Computed values

| compound | space group | case | functional | remark | result | experiment |
|---|---|---|---|---|---|---|
| BiInS3 | #11 | biaxial ε_∥ = -1.6%, (010) plane | DD-RSH-CAM | - | theoretical smallest direct gap 2.367 eV | BiInS3 (Pnma): band gap 1.3 eV (film, 500 nm, optical absorption) |
| CsNa2CuO2 | #139 | - | DSH | - | theoretical smallest direct gap 5.196 eV | - |
| Ga2AlP2Sb | #8 | - | HSEsol | - | theoretical smallest direct gap 1.419 eV | - |
| RbKNaBi | #216 | - | DFT-PBEsol | doubtful: the gap is so narrow that the bands may be crossed or inverted | theoretical smallest direct gap 0.117 eV | - |
| Tl2SnZn2Te4 | #12 | - | DFT (LDA) | - | theoretical smallest direct gap 0.690 eV | - |
| stannite Cu2ZnGeS4 | I-42m | on the lattice of Cu2ZnSnS4 | HISS | - | theoretical smallest direct gap 1.892 eV | unstrained Cu2ZnGeS4 (stannite, I-42m): band gap 2.25 eV (300 K, direct) |
| ordered AlP0.625Sb0.375 | #6 | biaxial ε_∥ = +1.5%, (010) plane | DFT-HSE06 | - | theoretical smallest direct gap 1.120 eV; energy relative to the unstrained cell 5.046 meV/atom; mean in-plane stress, positive in tension 2.276 GPa | - |
| Pb2ZnSn3Se6 | #12 | using the Pb2CdSn3Se6 cell parameters | r²SCAN0 | - | theoretical smallest direct gap 1.679 eV | - |